[vdW-DF2] wulfenite (PbMoO4) (#88): atomic volume = 16.3 Å^3/atom [measured: volume 14.88 Å³/atom (diffraction)]